DFT results

PET-MAD-S 1.6 (machine-learned potential) run on BeCdHgS3 in Cm finished: Voigt–Reuss–Hill shear modulus = 25.43 GPa, Young's modulus (Voigt–Reuss–Hill average) = 67.83 GPa, Poisson's ratio (Voigt–Reuss–Hill average) = 0.334, vL (polycrystal) = 4.322 km s⁻¹, vt (polycrystal) = 2.159 km s⁻¹, Debye temperature from elastic constants = 260.5 K
PBEsol run on C15 Ir₂Sc in #227 finished: Poisson's ratio (Voigt–Reuss–Hill average) = 0.298, vL (polycrystal) = 5.164 km s⁻¹, vt (polycrystal) = 2.768 km s⁻¹, Debye temperature from elastic constants = 362.4 K
PBEsol run on SSeTe₂Zn₄ in #12 finished: computed band-gap energy = 0.00 eV
WC run on CaAl2 in R-3m, on the lattice of CaSn2 finished: DOS within ~0.2 eV of EF = 1.060 states/eV per atom, Fermi-surface average of vF = 4.016 10⁵ m/s
r²SCAN run on La₂O₂Y in #139 finished: formation enthalpy = -2.32 eV atom⁻¹
mBEEF run on CuHfIr₂ in #123 finished: DOS within ~0.2 eV of EF = 0.787 states/eV per atom, Fermi-surface average of vF = 3.214 10⁵ m/s
MACE-MPA-0 (machine-learned potential) run on IrMn₂O₄ in #74, Imma-type order, 62% pairs of dissimilar atoms (remark: not the ground state; doubtful: it relaxed to a cell whose proportions differ from the given one's by over 8%) finished: V/N = 12.0 Å^3/atom
PBEsol run on Mn₇Ru in #229 finished: frequency of the lowest Γ-point optical mode (negative values denote imaginary frequencies) = -103.9 cm⁻¹
SevenNet-l3i5 (machine-learned potential) run on LaO₇Si₂Y in #12, C2-type order, 67% pairs of dissimilar atoms finished: Voigt–Reuss–Hill shear modulus = 38.45 GPa, Young's modulus (Voigt–Reuss–Hill average) = 104.2 GPa, ω_max(Γ) of the simulation cell = 1005 cm⁻¹, energy difference ΔE with respect to the C2 arrangement having 100% dissimilar-atom pairs = 1.617 meV/atom, Poisson's ratio (Voigt–Reuss–Hill average) = 0.355, vL (polycrystal) = 6.366 km s⁻¹
r²SCAN run on Li8SF6 in R-3 finished: formation enthalpy = -2.78 eV atom⁻¹
HSE06 run on Ru4Cu5Al3 in P3m1 finished: DOS within ~0.4 eV of EF = 0.438 states/eV per atom
MACE-MPA-0 (machine-learned potential) run on Ag₁₀HfTi in #139, uniaxial strain ε = +1% along [001] finished: E_strained − E_unstrained = 0.197 meV/atom, uniaxial stress (+ tensile, − compressive) = 0.349 GPa
PBEsol run on Au₅GeZn₄ in #123, under 16 GPa pressure finished: lattice parameter a = 3.048 Å, c = 15.49 Å, ρ = 15.21 g cm⁻³, mean nearest-neighbor separation = 2.641 Å, minimum first-shell distance around Au = 2.623 Å, longest center-to-vertex distance in the Au coordination polyhedron = 3.048 Å
r²SCAN run on CV₂ in #164, uniaxial strain ε = +1.2% along [0001] finished: DOS within ~0.2 eV of EF = 0.407 states/eV per atom, Fermi-surface average of vF = 2.361 10⁵ m/s, E_strained − E_unstrained = 2.131 meV/atom, uniaxial stress (+ tensile, − compressive) = 5.183 GPa
r²SCAN run on LaO₉Ta₃ in #62 finished: computed direct gap Eg,dir = 3.312 eV
SCAN run on CNiO₃ in #167, uniaxial ε_[11̄00] = +2%, ε⊥ = 0 (remark: not the ground state) finished: largest atomic spin magnetic moment = 1.722 Bohr magnetons; vs measured: CNiO3 (R-3c): ordered moment 1.9 μB (for Ni, at 4.5 K, by neutron diffraction, on a powder)
HSE06 run on Bi₂HgSn in #225, under 1.5 GPa pressure finished: V/N = 27.6 Å^3/atom
DD-RSH-CAM run on B₂CSe in #122, in the B₂CS lattice finished: computed band-gap energy = 1.58 eV
r²SCAN+rVV10 run on MnS₃Se₃Sn₂ in #8, biaxial ε∥ = +1.5%, (001) plane finished: lattice parameter a = 13.81 Å, unit-cell edge length b = 3.720 Å, c = 8.692 Å, ρ = 4.842 g cm⁻³, mean nearest-neighbor separation = 2.523 Å, minimum first-shell distance around Se = 2.518 Å
HSE06 run on AuMn₅ in #189 (remark: doubtful) finished: V/N = 17.4 Å^3/atom
SG4 run on Ca₂N₅Zr₂ in #123, in the Ba₂Zr₂N₅ lattice finished: bulk elastic modulus = 66 GPa
r²SCAN run on Mg3RuPd2Si3 in P-62m finished: formation enthalpy = -0.49 eV atom⁻¹
HSE06 run on Ga₂RuZr₆ in #189 finished: bulk elastic modulus = 116 GPa
PET-OMat-S (machine-learned potential) run on C₂Co₆GaMg in #225 (remark: without LO-TO splitting) finished: ω_max(Γ) = 738 cm⁻¹